Simulation summary

| compound | space group | case | functional | remark | ΔE$_{f}$ [eV/atom] | expt. |
|---|---|---|---|---|---|---|
| Zr$_{2}$Ti$_{2}$IrCu | Pmm2, no. 25 | superlattice, 2/2 stacking | TM | doubtful: it includes the strain energy of another functional's geometry | -0.3 | - |
| ZrTiIr$_{4}$Cu$_{2}$ | P4/mmm, no. 123 | superlattice, 1/1 stacking | r²SCAN | - | -0.6 | - |
| Ta3Rh | Pm-3n | - | r²SCAN | - | -0.4 | - |
| CsRbHfF4Br2 | Cm | 1 + 1 superlattice | PBEsol | - | -2.9 | - |
| La$_{2}$Lu$_{2}$Ge$_{2}$O | I4/mmm, no. 139 | - | HSE06 | - | -1.5 | - |
| YZn$_{2}$AlGa | P4/nmm, no. 129 | superlattice, 1/1 stacking | r²SCAN | - | -0.5 | - |
| ordered Sc$_{0.5}$In$_{0.5}$N | Pmn2$_{1}$, no. 31 | superlattice, 2/2 stacking | RPA@r2SCAN | - | -0.9 | - |
| PbSn$_{2}$S$_{2}$Te | Cmc2$_{1}$, no. 36 | - | PBEsol | - | -0.4 | - |
| AgRuRh$_{2}$Co$_{2}$ | Pm, no. 6 | superlattice, 2/2 stacking | r²SCAN | doubtful: it includes the strain energy of another functional's geometry | 0.2 | - |
| SrAuSi | P$\bar{6}$m2, no. 187 | - | SevenNet-l3i5 (machine-learned potential) | - | -0.6 | - |
| MnRuAs$_{2}$P$_{2}$ | P2/m, no. 10 | superlattice, 1/1 stacking | r²SCAN | - | -0.4 | - |
| In$_{2}$SeSH$_{2}$ | Pm, no. 6 | superlattice, 2/2 stacking | MS0 | doubtful: it includes the strain energy of another functional's geometry | -0.4 | - |
| Ni$_{2}$CuAuSn$_{8}$ | P4/mmm, no. 123 | superlattice, 1/1 stacking | PBEsol | - | -0.1 | - |
| ZrNbGa | P4/nmm | - | PET-MAD-S 1.6 (machine-learned potential) | - | -0.5 | - |
| TaWS4 | R3m | 1 + 1 superlattice | optB88-vdW | doubtful: it includes the strain energy of another functional's geometry | -1.1 | - |
| ordered YSi$_{1.5}$Ge$_{1.5}$ | C2/m, no. 12 | superlattice, 2/2 stacking | HSE06 | - | -0.4 | - |
| LaPdGaN | P4/nmm, no. 129 | - | PET-OMat-S (machine-learned potential) | - | -1.0 | - |
| Sr2BaTeSeS | P1, triclinic | 2:2 superlattice | HSE06 | - | -2.1 | - |
| CrCo$_{2}$In Heusler alloy | - | - | BEEF-vdW | - | 0.2 | - |
| SrCaNb$_{2}$O$_{6}$ | P4/mmm, no. 123 | superlattice, 1/1 stacking | LDA | doubtful: it includes the strain energy of another functional's geometry | -3.2 | - |
| InGaAl2Sb2As2 | P2 | 1:1 superlattice | r²SCAN | - | 0.0 | - |
| ordered ZnS$_{0.5}$Te$_{0.5}$ | I$\bar{4}$2d, no. 122 | - | r²SCAN | - | -0.7 | - |
| MoNi | Pmma, no. 51 | - | RPA@r2SCAN | - | 0.0 | - |
| TiMn$_{2}$B | Cmcm, no. 63 | - | MACE-MPA-0 (machine-learned potential) | - | -0.5 | - |
| Al2SeSCl2 | Pm | - | PET-OMAD-S+D3(BJ) (machine-learned potential) | - | -1.2 | - |
| Ca3Sr3SeTeS4 | P1, triclinic | 1:1 superlattice | PBEsol | - | -2.1 | - |
| Ni$_{2}$Pd$_{2}$GeSi | P4mm, no. 99 | superlattice, 1/1 stacking | r²SCAN | - | -0.4 | - |
| MnCu$_{4}$ZnAl$_{2}$ | P4/mmm, no. 123 | - | r²SCAN | doubtful: it includes the strain energy of another functional's geometry | -0.2 | - |
| Ti$_{4}$Mn$_{3}$Rh | P4/mmm, no. 123 | - | LDA | doubtful: it includes the strain energy of another functional's geometry | -0.5 | - |
| La$_{4}$Pd$_{4}$CuAg | Pmma, no. 51 | superlattice, 2/2 stacking | PBEsol | - | -0.6 | - |
| D019 Ti$_{3}$Al | - | - | PBEsol | - | -0.3 | formation enthalpy = -100 kJ/mol |
| U$_{2}$AsPS$_{2}$ | P4/nmm, no. 129 | superlattice, 1/1 stacking | HSE06 | doubtful: it includes the strain energy of another functional's geometry | -1.5 | - |